First-principles data

PBEsol predicts that cadmium chromium sulfide thiospinel (in the ferromagnetic phase) has a net spin moment of 0.86 μB/atom. When CdCr2S4 (spinel, Fd-3m) is measured, the saturation moment per atom is 0.86 μB. r2SCAN+D3(BJ) gives NbS$_2$Cl$_2$ (C2/m) (under uniaxial strain of -0.8% in the [100] direction) a strain energy per atom of 0.361 meV/atom and a uniaxial stress σ (positive in tension) of -0.551 GPa. r2SCAN+SOC gives Th$_2$BiN$_2$ (I4/mmm) (P = 2 GPa) a density of states N(E) averaged over approximately E$_F$ ± 0.2 eV of 0.182 states/eV per atom. PBEsol predicts that ordered Sn$_{0.5}$Ge$_{0.5}$O$_2$ (Cmmm) (under uniaxial strain of +3% in the [100] direction) has an a of 6.644 angstrom, a length of lattice vector b of 6.586 angstrom, a lattice parameter c of 3.020 angstrom, a mass density of 6.416 g cm⁻³, a mean nearest-neighbor separation of 1.953 angstrom and a minimum first-shell coordination distance d$_{min}$ of Ge of 1.929 angstrom. PBE predicts that NiSi2 (Fm-3m) (-2.25% uniaxial strain along [110], other dimensions held) has a mean nearest-neighbor separation of 2.332 angstrom, a minimum first-shell coordination distance d$_{min}$ of Si of 2.332 angstrom and a longest Si–neighbour distance in the first coordination sphere of 2.347 angstrom. PBE+D3(BJ) predicts that NiClI (R3m) (P = 1 GPa) has an a of 3.680 angstrom, a lattice parameter c of 17.62 angstrom, a mass density of 5.327 g cm⁻³, a mean nearest-neighbor separation of 2.522 angstrom, a minimum first-shell coordination distance d$_{min}$ of I of 2.643 angstrom and a longest I–neighbour distance in the first coordination sphere of 2.643 angstrom. PBE predicts that NaLaTi2O6 (P4/mmm) (at 9 GPa) has an average volume per atom of 11.4 Å³ per atom. MEAM (force field) gives MnFe2 (P-3m1) (-3% biaxial strain in the (0001) plane) a strain energy per atom of 23.01 meV/atom and an average in-plane normal stress (+ tensile, − compressive) of -10.75 GPa. PBEsol predicts that Y$_2$Sc$_3$N$_5$ (R$\bar{3}$m) (-1.5% isotropic strain within the (10$\bar{1}$0) plane) has a strain energy per atom of 7.944 meV/atom and an average in-plane normal stress (+ tensile, − compressive) of -6.810 GPa. PBE+D3(BJ) predicts that ordered Hf$_{0.5}$Zr$_{0.5}$Cl$_4$ (P2) has an average volume per atom of 27.3 Å³ per atom. r2SCAN+D3(BJ) predicts that ordered AlP$_{0.5}$As$_{0.5}$ (P3m1) (under uniaxial strain of +2% in the [0001] direction) has an orientationally averaged electronic relative permittivity ε$_r$,∞ of 7.744. PBE predicts that Ca$_2$SnTeO$_6$ (C2/m) (+1% isotropic strain within the (001) plane) has an average volume per atom of 13.9 Å³ per atom. LAK gives RhCuAl$_6$ (P$\bar{6}$m2) (P = 2.5 GPa) an average volume per atom of 15.1 Å³ per atom. PBE gives ordered In$_{0.5}$Al$_{0.5}$As$_{0.5}$Sb$_{0.5}$ (R3m) (in the unit cell of GaAlAsSb) a density of states N(E) averaged over approximately E$_F$ ± 0.2 eV of 0.033 states/eV per atom. GLLB-SC gives magnesium silicon arsenide (Pna2$_1$) a harmonic mean of the directional hole effective masses of 0.353 m_e. MACE-MPA-0 (machine-learned potential) gives α-NiS (P63/mmc) (+1% biaxial strain in the (0001) plane) a softest optical mode frequency at q = 0 (negative if unstable) of 59.94 cm⁻¹. PBE predicts that B3 zinc oxide (remark: doubtful) has a static relative permittivity of 11.6. In the lab, ZnO (P63mc) shows a static permittivity of 8.5 (300 K). PBE predicts that Si$_2$CGe (P$\bar{4}$m2) has an E$_{form}$ of 0.30 eV/atom. PBE0 predicts that aluminium vanadate (I$\bar{4}$m2) (+0.5% isotropic strain within the (100) plane) has a calculated lowest direct bandgap of 2.513 eV. SevenNet-0 (machine-learned potential) predicts that HfSiC$_2$ (P6$_3$mc) (-1.6% isotropic strain within the (0001) plane) has a strain energy per atom of 6.233 meV/atom and an average in-plane normal stress (+ tensile, − compressive) of -4.996 GPa. PBE+U gives Ag3CrO3 (P42/mnm) an a of 9.599 angstrom and a lattice parameter c of 4.365 angstrom. GLLB-SC predicts that ScBN$_2$ (Pna2$_1$) has an electron effective mass m* of 1.07 m_e. PBEsol+D3 predicts that 3C-silicon carbide (F$\bar{4}$3m) has an average volume per atom of 10.4 Å³ per atom. When SiC (F-43m) is measured, the volume is 10.35 Å³/atom (diffraction). PET-OMAD-S (machine-learned potential) gives klockmannite copper(II) selenide (under uniaxial strain of +2% in the [0001] direction) a strain energy per atom of 2.964 meV/atom and a uniaxial stress σ (positive in tension) of 2.411 GPa.